{"compound": "BiNbO4", "space_group": "Cmmm", "method": "MACE-MPA-0 (machine-learned potential)", "remark": "without LO-TO splitting", "highest Γ-point phonon frequency [cm-1]": 707, "observed": "BiNbO4 (Pnna): highest zone-centre phonon 894 cm⁻¹ (powder, Raman scattering at room temperature)"}
{"compound": "SnCd₃Hf₄O₁₂", "space_group": "Im3̄, #204", "method": "MACE-MPA-0 (machine-learned potential)", "remark": "without LO-TO splitting", "highest Γ-point phonon frequency [cm-1]": 731}
{"compound": "SnGeSi₄", "space_group": "P3m1, #156", "system": "ε_[11̄00] = +1.5%, uniaxial", "method": "DFT (PBE)", "remark": "without LO-TO splitting", "highest Γ-point phonon frequency [cm-1]": 454}
{"compound": "Zn₂PbGeO₆", "space_group": "R3, #146", "method": "PET-OMAD-S (machine-learned potential)", "remark": "without LO-TO splitting", "highest Γ-point phonon frequency [cm-1]": 634}
{"compound": "WSeTe", "system": "sheet, +1% biaxial strain in its plane", "method": "Stillinger-Weber (force field)", "remark": "without LO-TO splitting", "highest Γ-point phonon frequency [cm-1]": 343}
{"compound": "CaNbO₃", "space_group": "Pm3̄m, #221", "system": "at 20 gigapascals", "method": "DFT (PBEsol)", "remark": "without LO-TO splitting", "highest Γ-point phonon frequency [cm-1]": 804}
{"compound": "4H-elemental silver", "space_group": "P6₃/mmc, #194", "method": "PET-OMat-S (machine-learned potential)", "remark": "without LO-TO splitting", "highest Γ-point phonon frequency [cm-1]": 158}
{"compound": "1T-tin(IV) selenide", "space_group": "P3̄m1, #164", "system": "shear strain of +5.4% between the [11̄00] and [0001] directions", "method": "rev-vdW-DF2", "remark": "without LO-TO splitting", "highest Γ-point phonon frequency [cm-1]": 235}